Computed values

- L12 Cu3Pd, starting from the Pm-3m structure: PBE density 9.564 g/cm³, mean distance to the nearest neighbour 2.632 Å, lattice constant a 3.722 Å, shortest distance from Pd to another atom 2.632 Å [experimental value: a = 3.662 Å (α', ordered Cu3Au type)]
- potassium scandium titanium oxide (KScTi2O6) (Amm2): PBEsol density 3.930 g/cm³, mean distance to the nearest neighbour 1.956 Å, lattice constant a 7.619 Å, lattice constant b 5.404 Å, lattice constant c 5.661 Å, mean distance from the Ti site to its 6 nearest neighbours 1.963 Å
- Au-Ga-Al compound AuGaAl (F-43m), (001) biaxial strain, ε = +1.5%: PBEsol density 8.857 g/cm³, mean distance to the nearest neighbour 2.616 Å, shortest distance from Ga to its first shell of neighbours 2.616 Å, longest distance from Ga to its first shell of neighbours 2.616 Å, strain normal to the (001) plane -2.102 %
- strontium lanthanum tantalum oxide (Sr2LaTaO6) (R-3): PBEsol density 6.526 g/cm³, mean distance to the nearest neighbour 2.135 Å, lattice constant a 6.039 Å, lattice constant c 14.29 Å, mean distance from the La site to its 6 nearest neighbours 2.372 Å
- tin hafnium ruthenium oxide (Sn2HfRuO6) (C2/m): PBE density 7.737 g/cm³, mean distance to the nearest neighbour 2.103 Å, lattice constant a 9.758 Å, lattice constant b 5.688 Å, lattice constant c 5.831 Å, β of the conventional cell 125.6 °
- Cd-Pd-Au-Pb compound Cd4Pd3AuPb4 (C222): PBEsol density 11.52 g/cm³, mean distance to the nearest neighbour 2.839 Å, lattice constant a 9.497 Å, lattice constant b 9.646 Å, lattice constant c 5.648 Å, mean distance from the Cd site to its 15 nearest neighbours 3.327 Å
- NiSi (nickel monosilicide) (Pmmn): PBEsol density 6.363 g/cm³, mean distance to the nearest neighbour 2.332 Å, lattice constant a 2.982 Å, lattice constant b 3.251 Å, lattice constant c 4.672 Å, shortest distance from Ni to another atom 2.332 Å [experimental value: a = 3.021 Å (synchrotron powder XRD, on the paper's own axes); NiSi (orthorhombic, Pnma): density = 5.92 g/cm³ (theoretical density)]
- bismuth gallium nitride (BiGaN2) (P3m1): PBE density 7.732 g/cm³, mean distance to the nearest neighbour 2.079 Å, lattice constant a 3.366 Å, lattice constant c 6.714 Å, mean distance from the Bi site to its 4 nearest neighbours 2.468 Å
- ordered W0.5Mo0.5S3 (P4/mmm): PBEsol density 3.938 g/cm³, mean distance to the nearest neighbour 2.315 Å, lattice constant a 4.633 Å, lattice constant c 9.274 Å, mean distance from the Mo site to its 6 nearest neighbours 2.320 Å
- La-Cd compound LaCd2 (P6/mmm): r2SCAN density 7.512 g/cm³, mean distance to the nearest neighbour 3.107 Å, lattice constant a 5.090 Å, lattice constant c 3.583 Å, mean distance from the Cd site to its 3 nearest neighbours 2.939 Å
- Au2LuB2C (I4/mmm): PBEsol density 12.51 g/cm³, mean distance to the nearest neighbour 1.945 Å, lattice constant a 3.771 Å, lattice constant c 11.25 Å, mean distance from the Au site to its 4 nearest neighbours 2.326 Å
- Cd6S3Se2Te (P4/mmm): PBE density 6.286 g/cm³, mean distance to the nearest neighbour 2.791 Å, lattice constant a 4.037 Å, lattice constant c 17.12 Å, mean distance from the Cd site to its 6 nearest neighbours 2.854 Å
- Zr-Ni-Cu compound ZrNiCu (P-62m): PBE density 7.812 g/cm³, mean distance to the nearest neighbour 2.549 Å, lattice constant a 6.763 Å, lattice constant c 3.437 Å, mean distance from the Cu site to its 12 nearest neighbours 2.792 Å
- SnZnSeTe (R3m): PBEsol density 6.668 g/cm³, mean distance to the nearest neighbour 2.810 Å, lattice constant a 4.080 Å, lattice constant c 20.24 Å, mean distance from the Zn site to its 6 nearest neighbours 2.787 Å
- Cu-In compound CuIn (P4/mmm): PBE density 8.342 g/cm³, mean distance to the nearest neighbour 2.874 Å, mean distance from the Cu site to its 12 nearest neighbours 2.939 Å
- Li8PbO6 (octalithium plumbate) (R-3): PBEsol density 4.305 g/cm³, mean distance to the nearest neighbour 1.930 Å, lattice constant a 5.535 Å, lattice constant c 15.64 Å, mean distance from the Pb site to its 6 nearest neighbours 2.199 Å [experimental value: a = 5.543, c = 15.63 Å (diffraction)]